{"formula": "cubic GeTe", "xc": "SCAN", "volume [Å^3/atom]": 25.9, "experiment": "volume 27.27 Å³/atom (diffraction)"}
{"formula": "NaAuH2O2", "sg": "Pm", "xc": "r²SCAN+D4", "DOS within ~0.2 eV of E_F [states/eV per atom]": 0.097}
{"formula": "Zn5S3Se2", "sg": "R3m", "case": "(10-10) biaxial strain, ε = +1.5%", "xc": "LDA", "calculated smallest direct gap [eV]": 1.250}
{"formula": "γ-Ni2SiO4", "case": "collinear AFM, moments changing sign from one (001) plane to the next", "xc": "rSCAN", "largest local spin magnetic moment μ_spin [μB]": 1.671, "experiment": "Ni2SiO4 (Pnma): ordered moment 2.08 μB (for Ni, 2 K, neutron powder diffraction)"}
{"formula": "PbGe3", "sg": "P3m1", "case": "on the lattice of SnGe3", "xc": "PBEsol", "remark": "without LO-TO splitting", "ω_max(Γ) [1/cm]": 275}
{"formula": "ZnS", "sg": "P3m1", "xc": "SevenNet-l3i5 (machine-learned potential)", "volume [Å^3/atom]": 20.2, "experiment": "ZnS (10-layer polytype, P63mc): volume 19.76 Å³/atom (diffraction)"}
{"formula": "M'-type DyTaO4", "case": "-2% strain applied along the [010] axis", "xc": "SCAN", "remark": "not the ground state", "magnetization M [μB/atom]": 0.83}
{"formula": "Sn3CdHgSe5", "sg": "Cm", "xc": "PBE", "mass per unit volume [g cm⁻³]": 6.652, "⟨d_NN⟩ [Å]": 2.860, "unit-cell parameter a [Å]": 13.86, "lattice parameter b [Å]": 4.215, "length of lattice vector c [Å]": 10.27, "interaxial angle β in the conventional cell [°]": 117.7}